Calculations on tetragonal RhMnCaP$_{2}$ [I$\bar{4}$m2] (+1% uniaxial strain along [100]) with DFT-r2SCAN yield a density of states within about 0.2 eV of the Fermi energy of 0.369 states/eV per atom, an E(ε) − E(0) of 1.140 meV/atom and a stress along the uniaxial loading direction (positive for tension) of 2.386 GPa.

With DFT-PBEsol, we obtain for GaPSSe3 [P1] an electron band mass of 0.65 mₑ.

Calculations on LaCu2Ga3 [P6/mmm] with DFT-PBEsol yield a min. optical phonon freq. at Γ (imag. as negative) of 78.93 1/cm, a phonon-induced electrical resistivity parallel to the basal plane at 300 K of 16.71 micro-ohm cm, a c-axis electron-phonon resistivity at 300 K of 15.61 micro-ohm cm, an electron-phonon coupling constant λ of 0.354 and an electron mean free path (EMFP) at 300 K of 9.487 nm.

Calculations on chalcopyrite cadmium germanium arsenide [I$\bar{4}$2d] with DFT-HSE06 yield a formation enthalpy of -0.16 eV atom⁻¹. Experimentally, it has a formation enthalpy of -0.168 eV/atom.

Calculations on monoclinic Ni$_{6}$Ru$_{3}$WMo$_{2}$ [C2/m] with BLYP yield a density of states within about 0.4 eV of the Fermi energy of 0.905 states/eV per atom.

Calculations on monoclinic Zn$_{4}$HgSeTe$_{4}$ [Cm] (-0.75% biaxial strain in the (001) plane) with DFT-HSE06 yield a volume of 28.7 A^3/atom.

With DFT-PBEsol, we obtain for orthorhombic GeSiO$_{4}$ [Cmmm] (-1% biaxial strain in the (001) plane) a calculated band gap E$_{g}$ of 3.19 eV.

Calculations on CuAu-ordered silver indium selenide [P$\bar{4}$m2] with DFT-HSE06 yield a calculated band gap E$_{g}$ of 0.77 eV. Experiment gives AgInSe2 (chalcopyrite, I-42d) a band gap of 1.23 eV (200 K, optical absorption).